DFT results

Calculations on LiFeS2O8 [C2/m] with DFT-PBEsol yield a magnetic moment of 0.42 Bohr magnetons per atom.

Experimentally, unstrained MgPd (Pm-3m) has a volume of 15.78 Å³/atom (diffraction). Calculations on CsCl-type MgPd [Pm-3m] (uniaxial [001] strain of +1%) with PET-MAD-S 1.6 (machine-learned potential) yield a volume of 15.7 Å³ per atom.

Calculations on Y2HfZrO7 [Cm] (fixed Y2HfGeO7 cell) with DFT-HSE06 yield a theoretical minimum direct band gap of 5.909 eV.

Experimentally, Y2O3 (Ia-3) has a band gap of 5.5 eV. Calculations on A-type Y2O3 with HSE06@PBE yield a theoretical VBM–CBM gap of 5.96 eV.